Computed values

AgPt₂ (space group P-3m1), (10-11) surface plane, thickness t = 13.6 Å / HSE06 / computed E_gap: 0.00 eV
Ni₃PdCo (space group Imm2) / r2SCAN / computed E_gap: 0.00 eV
RhNaS₂ (space group P-3m1) / AM05 / computed E_gap: 0.87 eV
La2MnNiO6 (space group P21/c) / HSEsol / computed E_gap: 2.87 eV [experiment: band gap = 1.4 eV]